In the lab, Cr1 I3 Rb1 (C2) shows a volume of 37.65 Å³/atom (diffraction). Within HSE06, monoclinic Cr1 I3 Rb1 (C2/m, #12) is found to have an average volume per atom of 41 Å³/atom. orthorhombic C2 Ge1 Si3 (Cmc2_1, #36) was studied in PBEsol, where its average volume per atom equals 13 Å³/atom. Within r²SCAN+rVV10, MoRu4Ni3 (Pmm2) is found to have an average volume per atom of 13 Å³/atom. monoclinic Al1 B1 Cu4 Ga2 S8 (C2, #5) was studied in r2SCAN, where its average volume per atom equals 17 Å³/atom. orthorhombic Cd3 S1 Se1 Te1 (Imm2, #44) was studied in r2SCAN, where its average volume per atom equals 30 Å³/atom. tetragonal Ca1 Ir1 Rh1 Sn2 (P4/nmm, #129) was studied in PBEsol, where its average volume per atom equals 21 Å³/atom. Within PBEsol, hexagonal Au6 Ba2 Ge3 (P-62m, #189) is found to have an average volume per atom of 22 Å³/atom. Within PET-OMAD-S (machine-learned potential), Zr4CSb2As (P-3m1) is found to have an average volume per atom of 19 Å³/atom. LiFePb2O6 (R3) was studied in MS-B86bl (remark: doubtful: the cell isn't fully relaxed), where its average volume per atom equals 12 Å³/atom. Within r2SCAN, monoclinic Au6 Hf2 Ru1 (C2/m, #12) is found to have an average volume per atom of 18 Å³/atom. Ni8CuAu2 (C2/m) was studied in PBEsol, where its average volume per atom equals 12 Å³/atom. Within PET-OMat-S (machine-learned potential), Ti4AuZn (P4/mmm) is found to have an average volume per atom of 17 Å³/atom. Within PBEsol, Ag7Sn (Immm) is found to have an average volume per atom of 17 Å³/atom. Within r2SCAN, tetragonal Ge2 Mn2 Pr1 (I4/mmm, #139) (remark: doubtful) is found to have an average volume per atom of 20 Å³/atom. Within PET-MAD-S 1.6 (machine-learned potential), hexagonal Ca2 Cu3 Ga1 (P6_3/mmc, #194) is found to have an average volume per atom of 18 Å³/atom. Within r²SCAN+D3(BJ)-ATM, orthorhombic In3 N1 P2 (Imm2, #44) is found to have an average volume per atom of 22 Å³/atom. monoclinic Cd5 S1 Se4 (Cm, #8) was studied in Stillinger-Weber (force field), where its average volume per atom equals 27 Å³/atom. monoclinic Al3 As1 In1 Sb3 (Cm, #8) was studied in PBEsol, where its average volume per atom equals 29 Å³/atom. orthorhombic Al2 Co1 Y1 (Cmcm, #63) was studied in PBEsol, where its average volume per atom equals 17 Å³/atom. triclinic Br2 Cl1 I3 Pt2 (P1, #1) was studied in PET-OMat-S+D3(BJ) (machine-learned potential), where its average volume per atom equals 30 Å³/atom. Within PBEsol, Ba2MgSn6 (P-3m1) is found to have an average volume per atom of 29 Å³/atom. Within r2SCAN, cubic Pb3 S4 Zn1 (Pm-3m, #221) is found to have an average volume per atom of 24 Å³/atom. tetragonal Nb3 Si2 (P4/mbm, #127) was studied in PBEsol, where its average volume per atom equals 16 Å³/atom. CdSn5O6 (Pm) was studied in r²SCAN+D3(BJ), where its average volume per atom equals 17 Å³/atom. Ti7NbMo2Ni2 (I4mm) was studied in HSE06, where its average volume per atom equals 15 Å³/atom. tetragonal Ba1 Pb3 S1 Se3 (I4/mmm, #139) was studied in PBEsol, where its average volume per atom equals 29 Å³/atom. Within HSE06, Sc3InGaN5 (Imm2) is found to have an average volume per atom of 11 Å³/atom. Zr5MoRh4 (P4/mmm) was studied in r2SCAN, where its average volume per atom equals 18 Å³/atom. Within r2SCAN, hexagonal B1 C1 Na1 (P-6m2, #187) is found to have an average volume per atom of 9 Å³/atom. Within r²SCAN50, monoclinic Ba2 Br2 C1 N2 (C2/m, #12) is found to have an average volume per atom of 26 Å³/atom. Rb2NaYCl6 (Fm-3m) was studied in PBEsol, where its average volume per atom equals 29 Å³/atom. Within r2SCAN, Ag7CuAu (Cm) is found to have an average volume per atom of 17 Å³/atom.